Simulation summary

Sc4Ni2In5 (P2/m, monoclinic); r²SCAN; calculated bandgap 0.00 eV
KNpH2Br8 (P-1, triclinic); HSE; calculated bandgap 1.94 eV
In3Al13S21 (Cm, monoclinic); r²SCAN; calculated bandgap 3.30 eV
C17H13N3O2S (P-1, triclinic); r2SCAN+rVV10; calculated bandgap 2.53 eV
K2CrAs2 (Ibam, orthorhombic); r2SCAN+rVV10; calculated bandgap 0.00 eV
RbAuGa2Br8 (P-3, trigonal); HSE; calculated bandgap 2.65 eV
Si2(CN2)N2 (Aea2, orthorhombic); GW (G₀W₀@r2SCAN); calculated bandgap 7.20 eV
C8H20AuF6N4P (C2/m, monoclinic); HSE; calculated bandgap 4.66 eV
C24H30Ho2O18P6 (P-1); HSE (remark: 4f levels left out); calculated bandgap 4.91 eV
Ti4O7 (C2/m); HSE; calculated bandgap 2.23 eV [expt.: Ti4O7 (phase not stated): optical gap = 0.25 eV (low-temperature phase, approximate, optical absorption onset)]
Ba2YFeO5 (Cmc21); HSE; calculated bandgap 4.21 eV
Cu3InTiSe4 (P21/m, monoclinic); HSE; calculated bandgap 1.84 eV
barium manganite (BaMnO3) (P-6m2, hexagonal); HSE; calculated bandgap 3.50 eV
SrGa4S7 (Pmn21, orthorhombic); HSE; calculated bandgap 3.77 eV
Rb2K3AgP2 (P63/mmc); HSE; calculated bandgap 1.00 eV
ordered BaZr0.5Ti0.5O3 (Fm-3m, cubic); GW (G₀W₀@r2SCAN); calculated bandgap 4.16 eV [expt.: BaZr0.5Ti0.5O3 (alloy, Pm-3m): band gap = 3.3 eV (diffuse reflectance)]
NaSbTeSe (R3m, rhombohedral); HSE; calculated bandgap 1.30 eV
LiEuYS3 (C2/m, monoclinic); r²SCAN; calculated bandgap 0.00 eV
Li4NdHo3Se8 (R-3m, rhombohedral); HSE (remark: 4f levels left out); calculated bandgap 2.30 eV
KLi2BiCl6 (R-3, rhombohedral); HSE; calculated bandgap 4.80 eV
TlCeZnTe3 (Cmcm, orthorhombic); HSE; calculated bandgap 2.24 eV
SrRhIr2Ga4 (R-3m); r²SCAN; calculated bandgap 0.00 eV
FeNi (C2/m); HSE; calculated bandgap 0.00 eV
AuSbTe (C2/c, monoclinic); HSE; calculated bandgap 0.43 eV